| compound | space group | case | observed | method | remark | result |
|---|---|---|---|---|---|---|
| rhombohedral VSb₃Se₈ | R3̄m | - | - | r2SCAN+rVV10 | - | exfoliation energy 18.1 meV/Å²; exfoliation energy 75 meV/atom; layer states at Fermi level 0.24 per eV per atom; layer work function 5.58 eV; layer net moment 1.98 μB per formula unit |
| SrSiO3 | P-1 | - | SrSiO3 (C2/c): volume = 14.92 Å³/atom (293 K, diffraction) | r2SCAN meta-GGA | - | volume 14.2 Å³/atom |
| CsSH | I4/m | (211) surface, ending in H over Cs2S2 | - | r2SCAN+rVV10 | - | outer atoms move out from slab middle (H) 0.10 Å |
| orthorhombic Cd₄TeSe₃ | Pmm2 | Va_Cd center, Wyckoff site 1a, x = 0, y = 0, z = 0 | - | r2SCAN+rVV10 with HSE06 band edges | further charges may be stable | unpaired electrons (charge +2) 0.00; unpaired electrons (charge 0) 0.00; unpaired electrons (charge -1) 1; unpaired electrons (charge -2) 0.00 |